Computed values

crystal  symmetry  method  remark  result  experimental value
orthorhombic Br3 I1 Nb1  Immm  HSE06 hybrid DFT  -  calculated least direct gap 1.71 eV; calculated band gap with spin-orbit coupling 1.59 eV; calculated least direct gap with spin-orbit coupling 1.59 eV  -
monoclinic Br2 I4 Rb2 Tc1  C2/m  HSE06 hybrid DFT  -  calculated least direct gap 1.96 eV  -
tetragonal Se5 Tl4 U1  I4/m  HSE06 hybrid DFT  -  calculated least direct gap 1.53 eV; calculated band gap with spin-orbit coupling 1.13 eV; calculated least direct gap with spin-orbit coupling 1.13 eV  -
trigonal Ba1 Br6 Tl1 Y1  P-31c  r²SCAN+rVV10  -  calculated least direct gap 4.10 eV; calculated band gap with spin-orbit coupling 3.77 eV  -
orthorhombic Ca1 O9 U1 V2  Pmn2_1  r2SCAN meta-GGA  -  calculated least direct gap 2.66 eV; calculated band gap with spin-orbit coupling 2.31 eV  -
monoclinic Ge1 Li2 Mn3 O8  C2/m  HSE06 hybrid DFT  -  calculated least direct gap 2.45 eV  -
cubic Cs2 F6 K1 Mg1  Fm-3m  HSE06 hybrid DFT  -  calculated least direct gap 0.64 eV  -
olivine Mg2SiO4  -  HSE06 hybrid DFT  -  calculated least direct gap 6.69 eV; calculated band gap with spin-orbit coupling 6.69 eV  band gap = 8.7 eV (forsterite, 300 K, normal-incidence specular reflectance), optical gap = 8.4 eV (optical absorption and reflectivity)
triclinic C12H14Cl2N2O8  P-1  HSE06 hybrid DFT  -  calculated least direct gap 4.74 eV; calculated band gap with spin-orbit coupling 4.73 eV  -
orthorhombic Cs1 Fe1 S2  Immm  HSE06 hybrid DFT  -  calculated least direct gap 2.78 eV  -
tetragonal Bi5 Nb4 Rh5  I-4  r2SCAN meta-GGA  -  calculated least direct gap 1.24 eV; calculated band gap with spin-orbit coupling 0.80 eV  -
LaVO2(IO3)4·H2O  P21  r2SCAN meta-GGA  -  calculated least direct gap 3.19 eV; calculated band gap with spin-orbit coupling 3.18 eV  -
orthorhombic Au1 Fr1 Mg1 S2  Cmme  r²SCAN+rVV10  -  calculated least direct gap 2.40 eV; calculated band gap with spin-orbit coupling 2.20 eV; calculated least direct gap with spin-orbit coupling 2.20 eV  -
monoclinic F1 O4 Te1 Y1  C2/m  HSE06 hybrid DFT  -  calculated least direct gap 4.83 eV; calculated band gap with spin-orbit coupling 4.83 eV; calculated least direct gap with spin-orbit coupling 4.83 eV  -
trigonal F2 Mn1 O6 S2  P-3  GW (G0W0@r²SCAN)  -  calculated least direct gap 7.88 eV; calculated band gap with spin-orbit coupling 7.81 eV; quasiparticle weight at valence top 0.79; quasiparticle weight at conduction bottom 0.87  -
tetragonal ordered Mg0.5Cd0.5S  P-4m2  HSE06 hybrid DFT  -  calculated least direct gap 3.01 eV; calculated band gap with spin-orbit coupling 2.99 eV  -
C16H12ClFO2S  P-1  HSE06 hybrid DFT  -  calculated least direct gap 3.50 eV; calculated band gap with spin-orbit coupling 3.44 eV  -
orthorhombic As2 Ca1 Mg1 Sn1  Cmc2_1  HSE06 hybrid DFT  -  calculated least direct gap 1.36 eV; calculated band gap with spin-orbit coupling 1.24 eV; calculated least direct gap with spin-orbit coupling 1.34 eV  -
tetragonal Mn1 Nd1 O4  I4_1/amd  HSE06 hybrid DFT  4f levels left out  calculated least direct gap 3.34 eV  -
tetragonal H2 S1  I4_1/acd  HSE06 hybrid DFT  -  calculated least direct gap 4.58 eV; calculated band gap with spin-orbit coupling 4.44 eV  -
orthorhombic Cl8 In1 Na5  Cmmm  HSE06 hybrid DFT  -  calculated least direct gap 5.25 eV; calculated band gap with spin-orbit coupling 5.17 eV  -
trigonal I1 Mg1 Te1 Tl1  P3m1  HSE06 hybrid DFT  -  calculated least direct gap 2.78 eV; calculated band gap with spin-orbit coupling 2.01 eV; calculated least direct gap with spin-orbit coupling 2.53 eV  -
Ho3TaO7  C2221  GW (G0W0@r²SCAN)  4f levels left out  calculated least direct gap 5.98 eV; quasiparticle weight at valence top 0.77; quasiparticle weight at conduction bottom 0.81; calculated band gap with spin-orbit coupling 5.67 eV; calculated least direct gap with spin-orbit coupling 5.88 eV  -
monoclinic Ag1 Cl6 Pt1  C2/c  HSE06 hybrid DFT  -  calculated least direct gap 0.81 eV  -
monoclinic As1 Eu1 H1 O4  P2/c  HSE06 hybrid DFT  -  calculated least direct gap 1.79 eV  -
monoclinic La2 Mn1 Sc1 Se6  P2_1/c  HSE06 hybrid DFT  -  calculated least direct gap 0.17 eV  -
tetragonal Bi1 I1 O2 Pb1  I4mm  HSE06 hybrid DFT  -  calculated least direct gap 3.06 eV; calculated band gap with spin-orbit coupling 2.05 eV; calculated least direct gap with spin-orbit coupling 2.16 eV  Bi1 I1 O2 Pb1 (alloy, I4/mmm): band gap = 2.34 eV (optical absorption)
trigonal Cr2 O8 Sc1 Tl1  P-3m1  HSE06 hybrid DFT  -  calculated least direct gap 3.73 eV; calculated band gap with spin-orbit coupling 3.68 eV; calculated least direct gap with spin-orbit coupling 3.71 eV  -
monoclinic Cd2 Mg1 O6 Os1  P2_1/c  r2SCAN meta-GGA  -  calculated least direct gap 0.18 eV; calculated band gap with spin-orbit coupling 0.07 eV  -
rhombohedral La3 O6 Rh1  R-3  HSE06 hybrid DFT  -  calculated least direct gap 3.31 eV; calculated band gap with spin-orbit coupling 3.22 eV  -
monoclinic Ce1 Li2 Na2 O4  C2/m  HSE06 hybrid DFT  -  calculated least direct gap 4.37 eV; calculated band gap with spin-orbit coupling 4.28 eV  -
monoclinic Li2 Pb3 Pu1 S6  C2/m  HSE06 hybrid DFT  -  calculated least direct gap 1.36 eV  -